HfO4Sn (space group Cmmm, no. 65), strained +1.5% in shear between [010] and [001] by HSE06@PBE => computed band gap 4.18 eV
Ge2Si3Sn (space group Imm2, no. 44), ε_biax = -1.2% in the (001) plane by GGA-PBE (remark: doubtful: the gap is so narrow that the bands may be crossed or inverted) => computed band gap 0.14 eV
NbP (space group P-6m2, no. 187), ε_biax = +1.5% in the (0001) plane by SCAN => computed band gap 0.00 eV [experiment: unstrained NbP (non-centrosymmetric tetragonal, I41md): band gap 0 eV (metallic, no gap)]
vacancy-ordered double perovskite Cl6Cs2Ti, P = 4 GPa by HSE => computed band gap 3.51 eV [experiment: Cl6Cs2Ti (Fm-3m): optical gap 2.54 eV (film, optical absorption onset)]
rock-salt NaBr (space group Fm-3m), at 1.5 GPa by r²SCAN => computed band gap 5.24 eV [experiment: NaBr (rock-salt, Fm-3m) at ambient pressure: band gap 7.5 eV (approximate)]
La2O6PbSn (space group R-3, no. 148), ε_biax = +2% in the (0001) plane by GGA-PBEsol => computed band gap 2.27 eV
BrCs2F6S (space group Fm-3m, no. 225) by DFT-LDA => computed band gap 0.00 eV
AlGaInSb3 (space group P3m1, no. 156), +1.5% biaxial strain in (0001), no Poisson relaxation by DFT-LDA => computed band gap 0.00 eV
GeO8SnZr2 (space group Amm2, no. 38) by HSE06@PBE => computed band gap 3.15 eV
Cd2MgO6Zn3 (space group Cm, no. 8), ε_biax = +2.4% in the (100) plane by GGA-PBEsol => computed band gap 0.48 eV
AlGaSb2 (space group Pmc21, no. 26) by HSE06@PBE => computed band gap 1.05 eV
CdSe2Zn (space group Cm, no. 8) by HSE06@PBE => computed band gap 1.79 eV [experiment: CdSe2Zn (alloy, F-43m): band gap 2.1 eV (experimental value quoted from Adachi's 2009 compilation)]
Ge2N8SiSn3 (space group Pm, no. 6) by GLLB-SC => computed band gap 2.36 eV
AgBiClP (space group Pmn21, no. 31), under uniaxial strain of +1.5% in the [100] direction, other dimensions fixed by PBE0 => computed band gap 1.57 eV
Ge7Si3 (space group R3m, no. 160), ε_biax = +1.6% in the (10-10) plane by GFN1-xTB (tight binding) (remark: doubtful: the gap is so narrow that the bands may be crossed or inverted) => computed band gap 0.10 eV
Cu2GaO4Sc (space group P-3m1, no. 164) by AM05 => computed band gap 1.04 eV